Simulation summary

SrAu2Si2 [I4/mmm] by DFT-PBEsol → volume 19.4 Å³/atom; vs lab value: volume = 19.36 Å³/atom (diffraction)
BeICl [P42/nmc] by r²SCAN+rVV10 → volume 26.5 Å³/atom
ScNb2B4C [R-3m] by DFT-r2SCAN → volume 10.0 Å³/atom
SnAs2Te4 [R-3m] by DFT-r2SCAN → volume 30.1 Å³/atom
CsKCd3O4 [Cm] by DFT-r2SCAN → volume 19.0 Å³/atom
Y2Ga3Ge3 [Amm2] by r²SCAN+rVV10 → volume 20.7 Å³/atom
Rb3NbO4 [Pmn21] by DFT-r2SCAN → volume 24.4 Å³/atom
TlBiO2 [C2/c] by DFT-r2SCAN → volume 21.9 Å³/atom
TbTe (terbium monotelluride) [P63/mmc] by DFT-r2SCAN → volume 29.6 Å³/atom; vs lab value: TbTe (Fm-3m): volume = 28.89 Å³/atom (diffraction)
V3MoP4 [P-6m2] by DFT-r2SCAN → volume 13.6 Å³/atom
CsNiF5 [Immm] by r²SCAN+rVV10 → volume 15.3 Å³/atom
Ag3AuSe2 [Cmme] by DFT-HSE06 → volume 27.8 Å³/atom; vs lab value: Ag3AuSe2 (I4132): volume = 20.52 Å³/atom (diffraction)
CrSeBr (chromium selenide bromide) [Pmmn] by DFT-r2SCAN → volume 25.1 Å³/atom
ordered TaPtGa0.5Al0.5 [R3m] by DFT-HSE06 → volume 18.1 Å³/atom
Tl5BiGe2I12 [R3] by optB86b-vdW → volume 41.5 Å³/atom
Tm6Zn23 [Fm-3m] by DFT-r2SCAN → volume 16.6 Å³/atom
Au2SO4 (gold(I) sulfate) [Ccce] by r²SCAN+D4 → volume 17.0 Å³/atom
ThCo2B2 [I4/mmm] by DFT-r2SCAN → volume 12.6 Å³/atom
CsTa3Te3 [Cmcm] by r²SCAN+rVV10 → volume 33.4 Å³/atom
YBiSe [P4/nmm] by DFT-PBE → volume 27.4 Å³/atom
CaMgTl2 [Fm-3m] by DFT-PBEsol → volume 25.3 Å³/atom
NaYGeO4 [Pnma] by DFT-r2SCAN → volume 13.8 Å³/atom
Li4BaAl [R-3m] by DFT-PBEsol → volume 25.1 Å³/atom
ThSb2 [I4/mmm] by r²SCAN+rVV10 → volume 29.4 Å³/atom; vs lab value: ThSb2 (P4/nmm): volume = 28.97 Å³/atom (diffraction)